Compound & Space group & Case & observed & Method & Remark & Result \\
\hline
AgP2 & P21/c & +4.5% shear strain between [001] and [010] & - & DFT (PBE) & - & mean distance to the nearest neighbour 2.310 Å; shortest distance from Ag to its first shell of neighbours 2.488 Å; longest distance from Ag to its first shell of neighbours 2.863 Å \\
BeHg3O4 & I-42m & - & - & PET-OMat-S (machine-learned potential) & without LO-TO splitting & highest zone-center phonon 626 cm-1 \\
O2SnZn & P4mm & at 2 gigapascals & - & rev-vdW-DF2 & - & change in volume -8.012 % \\
hexagonal BaCl2 & - & - & BaCl2 (Pnma): static permittivity = 9.81 (298 K) & PBE+D3(BJ) & - & static dielectric constant 11.8 \\
K5NaSe3 & P-62m & at 3 gigapascals & - & DFT (PBE) & - & change in volume -17.26 % \\
CoCuMo2 & P4/mmm & - & - & DFT (PBEsol) & - & density 10.06 g/cm³; mean distance to the nearest neighbour 2.596 Å; lattice constant a 2.614 Å; lattice constant c 7.594 Å; mean distance from the Mo site to its 13 nearest neighbours 2.714 Å \\
GeHfIn2O7 & Cm & - & - & GW (G0W0@PBE) & - & calculated smallest direct gap 3.868 eV \\
B2 AgMg & - & -1.5% isotropic strain within the (111) plane & - & EAM (force field) & - & energy relative to the unstrained cell 4.582 meV/atom; mean in-plane stress, positive in tension -2.543 GPa \\
Pb4GeSeTe4 & R3m & - & - & MACE-MPA-0 (machine-learned potential) & - & volume 32.9 Å³/atom \\
Al3As2Ga2P3 & R3m & - & - & PET-OMat-S (machine-learned potential) & without LO-TO splitting & highest zone-center phonon 440 cm-1 \\
Mo4Cr2TlO17 & P-3m1 & - & - & r2SCAN meta-GGA & - & magnetic moment 0.12 μB/atom \\
In4SSb2Te8 & C2/m & - & - & r2SCAN meta-GGA & doubtful: it includes the strain energy of another functional's geometry & formation energy -0.33 eV/atom \\
A15 Mo3Os & Pm-3n & -1.2% biaxial strain in the (001) plane & - & DFT (PBEsol) & without LO-TO splitting & highest zone-center phonon 306 cm-1 \\
Fe2NiPt & Pmmm & - & - & LDA (VWN) & - & calculated band gap 0.00 eV \\
N6Nb2TiZr3 & Pm & [100] axis strained by +3%, remaining dimensions unchanged & - & DFT (PBE) & - & mean distance to the nearest neighbour 2.219 Å; shortest distance from N to its first shell of neighbours 2.165 Å; longest distance from N to its first shell of neighbours 2.457 Å \\
PtSi4Ti3 & Pm & [001] axis strained uniaxially by -1.5% & - & r2SCAN meta-GGA & - & lattice constant a 4.944 Å; lattice constant b 3.732 Å; lattice constant c 6.361 Å; density 6.384 g/cm³; mean distance to the nearest neighbour 2.470 Å; shortest distance from Ti to its first shell of neighbours 2.501 Å \\
sphalerite (SZn) & - & [111] axis strained uniaxially by -2% & unstrained SZn (zinc-blende, F-43m): band gap = 3.67 eV (298 K, direct, optical absorption) & GW (G0W0@PBE) & - & calculated band gap 3.28 eV \\
Ga2TeSe & - & sheet & - & DFT (PBEsol) & doubtful & ionization potential 5.36 eV \\
h-FeO3Y & P63/mmc & +1.5% isotropic strain within the (0001) plane & unstrained FeO3Y (Pnma): volume = 11.19 Å³/atom (diffraction) & DFT (PBEsol) & not the ground state & volume 12.3 Å³/atom \\
PtSe4Ta & P2/m & - & - & DFT (PBE) & doubtful: it includes the strain energy of another functional's geometry & formation energy -0.45 eV/atom \\
LaOS & Cmce & -2.25% isotropic strain within the (001) plane & unstrained LaOS (Cmce): volume = 19.43 Å³/atom (diffraction) & DFT (PBEsol) & - & volume 18.4 Å³/atom \\
Mo2SeTe3 & P3m1 & -2.25% biaxial strain in the (0001) plane, other dimensions held & - & PBE+D3(BJ) & - & electron effective mass 0.40 m_e \\
Ti3C2 & R3m & +3% biaxial strain in the (0001) plane, other dimensions held & - & DFT (PBE) & - & density of states within about 0.2 eV of the Fermi level 0.466 states/eV per atom; energy relative to the unstrained cell 29.09 meV/atom; mean in-plane stress, positive in tension 12.22 GPa \\
CdMgTe3Zn & P3m1 & - & - & DFT (PBE) & - & calculated band gap 0.90 eV \\